Computed values

Within DFT (PBE), CdZnSeS in Pmm2 (remark: doubtful) is found to have a static dielectric constant of 10.8. HfWS3Se in P3m1 (lattice fixed to that of ReWS3Se) was studied in DFT-LDA, where its density of states at the Fermi level equals 0.211 states/eV per atom. Within HSE06@PBE, the barium tantalum oxide Ba2Ta2O7 in Imma (+0.75% (010) biaxial strain) is found to have a computed smallest direct gap of 5.074 eV. the Ta-W compound Ta2W3 in Fmmm (-2% uniaxial deformation along [100]) was studied in EAM (force field), where its energy relative to the unstrained cell equals 5.655 meV/atom and its uniaxial stress, positive in tension equals -5.438 GPa. the hafnium vanadium titanium oxide HfVTi2O8 in Cmmm (-1.6% uniaxial deformation along [100]) was studied in vdW-DF-C09, where its largest spin moment on one atom equals 0.829 μB. Within GW (G0W0 from PBE), rhombohedral BaTiO3 is found to have a computed smallest direct gap of 4.269 eV. In experiments on BaTiO3 (tetragonal, P4mm), the smallest direct gap is 3.13 eV (single crystal, 298 K, from k^2 extrapolation, optical absorption edge). the Ni-Fe compound Ni3Fe in Pmmn (under +1.5% shear between [100] and [001]) was studied in MACE-MPA-0 (machine-learned potential), where its energy relative to the unstrained cell equals 0.593 meV/atom and its shear stress equals 1.134 GPa. Within DFT (PBEsol), MnFeAsCl in P3m1 (at 4 GPa) is found to have a lattice constant a of 3.592 Å, a lattice constant c of 5.482 Å, a density of 5.996 g/cm³, a mean distance to the nearest neighbour of 2.371 Å and a mean distance from the Fe site to its 7 nearest neighbours of 2.458 Å. Within DFT (PBE), the vanadium molybdenum sulfide VMoS5 in I4mm is found to have a density of states within about 0.2 eV of the Fermi level of 0.672 states/eV per atom. Within WC, gamma-Na2Ti3Cl8 is found to have a hole mass (harmonic mean over directions) of 5.078 m_e. the indium gallium arsenide InGa5As6 in Cm was studied in rSCAN, where its computed smallest direct gap equals 0.594 eV. Within DFT-LDA, TiSSe in P63mc is found to have a formation energy of -1.18 eV per atom. the calcium zinc fluoride Ca3ZnF8 in Cmmm was studied in PBE+U, where its hole mass (harmonic mean over directions) equals 5.186 m_e. Within DFT-LDA, the Hf-Ag compound Hf2Ag in I4/mmm is found to have a lowest optical phonon at the zone centre (negative if imaginary) of 111.4 cm⁻¹. Within DFT (PBE), VNbMo2O10 in P4mm is found to have a largest spin moment on one atom of 0.545 μB. the rubidium gallium niobium oxide Rb8GaNbO8 in C2/m was studied in DFT (PBE), where its volume equals 23.7 Å³ per atom. SnGeSi4N8 in Pm (-1.5% (001) biaxial strain) was studied in PET-MAD-S 1.6 (machine-learned potential), where its energy relative to the unstrained cell equals 6.098 meV/atom and its mean in-plane stress, positive in tension equals -5.506 GPa. Ni2GeSi in P21 (-1.2% (001) biaxial strain) was studied in DFT (PBEsol), where its longest distance from Si to its first shell of neighbours equals 2.923 Å and its strain normal to the (001) plane equals 1.949 %. Within HSEsol, an ultrathin sheet of SbSBr is found to have an ionization potential of 6.28 eV. Within PBEsol+D3(BJ), Si5C4Ge in Imm2 is found to have a density of states within about 0.2 eV of the Fermi level of 0.086 states/eV per atom. zinc-blende ZnS (-0.8% uniaxial deformation along [001]) was studied in PET-OMAD-S (machine-learned potential) (remark: without LO-TO splitting), where its highest zone-center phonon frequency equals 279 cm⁻¹. Experimentally, unstrained ZnS (F-43m) has a highest zone-centre phonon of 277 cm⁻¹ (Raman scattering at room temperature). Y2Ni2O3S3 in P-4m2 was studied in PW91, where its density of states within about 0.2 eV of the Fermi level equals 0.335 states/eV per atom. the lanthanum niobium oxide LaNbO4 in P-4m2 was studied in rSCAN, where its computed smallest direct gap equals 2.426 eV. In experiments on LaNbO4 (monoclinic fergusonite, C2/c), the band gap is 4.35 eV (powder, UV-vis diffuse reflectance). NbTiS4 in P-6m2 was studied in DFT-LDA (remark: doubtful: it includes the strain energy of another functional's geometry), where its formation energy equals -1.39 eV per atom. Within SevenNet-l3i5 (machine-learned potential), Nb4BPTe2 in P-3m1 is found to have a volume of 18.3 Å³ per atom. ZrO2 in P42/nmc (-1.2% uniaxial strain along [001]) was studied in MACE-MPA-0 (machine-learned potential) (remark: without LO-TO splitting), where its highest zone-center phonon frequency equals 604 cm⁻¹. Experimentally, unstrained ZrO2 (tetragonal, P42/nmc) has a highest zone-centre phonon of 648 cm⁻¹ (powder, Raman spectroscopy). Hg2TeS in P4/mmm was studied in r2SCAN meta-GGA (remark: doubtful), where its density of states within about 0.2 eV of the Fermi level equals 0.586 states/eV per atom and its mean Fermi velocity equals 5.540 10⁵ m/s. Within rSCAN, TiSiN in I-4m2 is found to have a density of states within about 0.2 eV of the Fermi level of 0.700 states/eV per atom. Within HSE06@PBE, hexagonal perovskite CsMgCl3 (-2.4% (0001) biaxial strain) is found to have a computed smallest direct gap of 6.586 eV. In experiments on unstrained CsMgCl3 (P63/mmc), the band gap is 8.5 eV. Within r2SCAN meta-GGA, the barium nickel gallium oxide Ba4Ni2Ga2O9 in Fmmm is found to have a net magnetic moment of 0.00 μB per atom. the tantalum molybdenum telluride TaMoTe4 in P-6m2 (-1.2% (0001) biaxial strain) was studied in rev-vdW-DF2, where its lattice constant a equals 3.562 Å, its lattice constant c equals 14.01 Å, its density equals 8.492 g/cm³, its mean distance to the nearest neighbour equals 2.761 Å, its shortest distance from Ta to its first shell of neighbours equals 2.785 Å and its longest distance from Ta to its first shell of neighbours equals 2.785 Å. Within PET-OMat-S (machine-learned potential), wurtzite InP in P63mc (+2.25% shear strain between [11-20] and [1-100]) is found to have an energy relative to the unstrained cell of 1.243 meV/atom and a shear stress of 0.682 GPa.